Formula & Space group & Case & Functional & Remark & Result & measured \\
\hline
Ru7CoAl8 & Cmmm & - & DFT (LDA) & - & DOS near EF (about ±0.4 eV) 0.745 states/eV per atom & - \\
NaBeP & P-6m2 & (11-20) surface, 14.6 Å film & DFT (r2SCAN) & - & ionization potential (IP) 4.10 eV & - \\
NiTa2S6 & C2/m & - & HSE12s & doubtful & theoretical lowest direct bandgap 0.837 eV & - \\
Ag2SnSe3 (010) surface & Cmc21 & 11.0 Å film & DFT (r2SCAN) & - & surface energy per unit area 0.23 J m-2 & - \\
GdInO3 (001) surface & Pnma & 8.3 Å film & hybrid DFT (HSE06) & doubtful: it includes the strain energy of another functional's geometry & surface energy per unit area 1.28 J m-2 & - \\
Hg2Zn2S3Se & Pm & neutral S monovacancy (V(S)) (site 1 of 3), 32-atom cell & DFT (r2SCAN) & - & theoretical width of the largest electronic gap close to EF 1.362 eV; theoretical highest occupied to lowest unoccupied eigenvalue gap 1.362 eV & - \\
GdSI & Pmmn & freestanding sheet, 1 layer & r²SCAN+D3(BJ) & doubtful: it includes the strain energy of another functional's geometry & heat of formation -2.15 eV/atom & - \\
Sn5HgSe6 (010) surface & C2/m & 18.8 Å film & DFT (r2SCAN) & - & theoretical band-gap energy 0.00 eV & - \\
Cs2MgCdSbAs & I212121 & - & DFT (r2SCAN) & - & mean bond length at the Sb site for 4-fold coordination 2.956 angstrom & - \\
La2Zn2In3 & P21/m & neutral La monovacancy (V(La)) (12-fold site), 28-atom cell, from the pure elements & PET-OMAD-S (machine-learned potential) & - & ΔEf 2.88 eV & - \\
Hf2WSi3C6 & P3m1 & Ge dopant on a Si site (Ge(Si)) (site 2 of 3), 1 in 9 & DFT (r2SCAN) & - & lattice parameter along the a axis 3.269 angstrom; lattice parameter c 16.43 angstrom; ⟨d⟩ from the doped site to its 4 NNs 2.030 angstrom; volume change per atom 0.806 % & - \\
CaRhGe2 & C2/m & Ru dopant on a Rh site (Ru(Rh)), 1 in 8 & DFT-PBEsol & - & DOS near EF (about ±0.4 eV) 0.514 states/eV per atom & - \\
InGaN2 & Cm & - & DFT (r2SCAN) & - & lattice parameter along the a axis 22.48 angstrom; length of lattice vector b 3.349 angstrom; lattice parameter c 5.877 angstrom & - \\
Al2TeSe4 & I4/m & neutral Te antisite on the Se site (Te(Se)), 28-atom cell & DD-r²SCANH & - & theoretical width of the largest electronic gap close to EF 2.215 eV; theoretical highest occupied to lowest unoccupied eigenvalue gap 2.215 eV & - \\
orthorhombic MnCoGe & - & - & r²SCAN+rVV10 & - & magnetic moment 1.33 Bohr magnetons per atom & saturation moment per atom 1.287 μB (orthorhombic TiNiSi-type, literature measurement) \\
BaPbMgF6 & Cmcm & - & GAM & doubtful: it includes the strain energy of another functional's geometry & heat of formation -3.28 eV/atom & - \\
LaMn2BSi2 & P4/mmm & N dopant on a B site (N(B)), 1 in 4 & r²SCAN+rVV10 & - & DOS near EF (about ±0.4 eV) 0.387 states/eV per atom; spin polarization near the Fermi level -24.93 %; net μ_spin per cell 22.24 μB; maximum site-projected spin moment 2.970 μB & - \\
Hg3ZnSeTe3 & Pmm2 & - & DFT (r2SCAN) & - & lattice parameter along the a axis 4.490 angstrom; length of lattice vector b 8.978 angstrom; lattice parameter c 6.390 angstrom & - \\
ZrV2SnSe8 & C2 & - & rMS-RPBEl & doubtful: it includes the strain energy of another functional's geometry & heat of formation -0.64 eV/atom & - \\
K2HfH6 & P-62m & - & DFT-PBEsol & - & heat of formation -0.39 eV/atom & - \\
Sc3AuAl2 & - & (110)-oriented film, about 10 Å thick, with In for the outermost Al & DFT-PBEsol & - & average distance from each atom to its closest neighbor 2.862 angstrom; distance between the outermost atomic planes 8.235 angstrom; substituent–host nearest-neighbor distance in the film 2.955 angstrom & - \\
Co4CuSe8 (001) surface & F-43m & 9.8 Å film & vdW-DF3-opt2 & doubtful: it includes the strain energy of another functional's geometry & surface energy per unit area 0.57 J m-2 & - \\
Ti2GaC MAX phase & - & N dopant on a C site (N(C)), 1 in 8 & DFT (r2SCAN) & - & energy of substitution -2.03 eV & - \\
Ba2Ca2Bi2S & Fmmm & - & hybrid DFT (HSE06) & - & theoretical band-gap energy 1.04 eV & - \\
Pb7S3Se4 & C2/m & As dopant on a S site (As(S)) (site 2 of 2), 1 in 9 & DFT (r2SCAN) & - & lattice parameter along the a axis 7.433 angstrom; length of lattice vector b 4.288 angstrom; lattice parameter c 24.87 angstrom; ⟨d⟩ from the doped site to its 6 NNs 2.972 angstrom; volume change per atom -0.188 % & - \\
HfTiMoCo & F-43m & neutral Mo antisite on the Hf site (Mo(Hf)), 32-atom cell & DFT-PBEsol & doubtful & DOS near EF (about ±0.4 eV) 0.816 states/eV per atom & - \\
TaH2 & Fm-3m & - & r²SCAN+SOC & - & DOS near EF (about ±0.2 eV) 0.355 states/eV per atom; Fermi velocity averaged over the Fermi surface 5.293 10⁵ m/s & - \\
AuCu & Pm-3m & (110) surface, 6.5 Å film & DFT-PBEsol & - & surface energy per unit area 1.29 J m-2 & - \\
Zr2RhAu6 (001) surface & C2/m & 12.5 Å film & WC & doubtful: it includes the strain energy of another functional's geometry & surface energy per unit area 1.73 J m-2 & - \\
ThFe2Ge2 & I4/mmm & (101) surface, 11.3 Å film & DFT-PBEsol & - & magnetic moment 0.34 Bohr magnetons per atom & - \\
LiCrBr4 & P2/m & freestanding sheet, 2 layers & LDA+U & - & average electron effective mass 0.97 mₑ & - \\
CaCuCl4 & I4/mcm & - & DFT-PBEsol & - & density 3.081 g cm⁻³; average distance from each atom to its closest neighbor 2.361 angstrom; lattice parameter along the a axis 6.599 angstrom; lattice parameter c 12.15 angstrom; mean bond length at the Ca site for 8-fold coordination 2.842 angstrom & - \\